Benchmark for WSCl4 (P-1)

Volume. In the lab it is 26.27 Å³/atom (diffraction). Calculations give 25.23 Å³/atom with rev-vdW-DF2, 25.63 Å³/atom with PET-MAD-S 1.6+D3(BJ) (machine-learned potential), 25.94 Å³/atom with r2SCAN+D3(BJ), 23.08 Å³/atom with PET-OMAD-S+D3(BJ) (machine-learned potential), 26.3 Å³/atom with r2SCAN+D3(BJ)-ATM, 22.64 Å³/atom with LDA, 25.63 Å³/atom with r2SCAN+U+rVV10, 26.39 Å³/atom with r2SCAN+D4, 25.11 Å³/atom with HSE06+D3(BJ), 25.39 Å³/atom with PET-OMat-S+D3(BJ) (machine-learned potential), 25.49 Å³/atom with r2SCAN+rVV10 and 25.62 Å³/atom with rVV10.

Density. In the lab it is 3.76 g/cm³ (single crystal, X-ray density, X-ray diffraction). Calculations give 3.75 g/cm³ with r2SCAN+D4, 3.86 g/cm³ with r2SCAN+U+rVV10, 3.87 g/cm³ with r2SCAN+rVV10 and 3.816 g/cm³ with r2SCAN+D3(BJ).